DFT results

Formula; Space group; Method; Result; measured
TlPt4Sr; F-43m; r²SCAN; volume 19 Å³/atom; -
FeGeB2O6; P-1; r²SCAN+U; calculated band gap 3.3 eV; -
InRuLa5; P4/mmm; r²SCAN; "unscreened plasma energy of free electrons 3.40 eV; least unscreened plasma energy over polarisations 3.22 eV; lowest plasmon 10.10 eV; plasmonic quality −ε1/ε2 at 633 nm 0.21; sunlight absorbed by an opaque piece 38 %; daylight through a 10 nm film 23 %"; -
TiSe2; R-3m; HSE06; calculated band gap 0.0 eV; TiSe2 (P-3m1): band gap = 0.07 eV
Mo2W3Mg5Sr10O30; I4/m; r²SCAN shifted to the HSE06 gap; "refractive index at 589 nm (across c) 2.16; refractive index at 589 nm (along c) 2.17"; -
HfNaCsBr6; P-31c; r²SCAN+rVV10; "field gradient Vzz (Cs) -4.40 ×10²¹ V/m²; field gradient's asymmetry (Cs) 0.00; quadrupole coupling size (Cs) 0.365 MHz; highest NQR line (Cs) 0.078 MHz; field gradient Vzz (Na) 0.174 ×10²¹ V/m²; field gradient's asymmetry (Na) 0.00"; -
In3Cs2Cl5; C2/m; r²SCAN+rVV10; distance to the next valence band 0.40 eV; -
AmCuS2; P2_1/c; r²SCAN; "sizes of spin moments (with spin-orbit coupling, Am) 5.75 μB; net spin moment (with spin-orbit coupling) 5.85 μB per formula unit"; -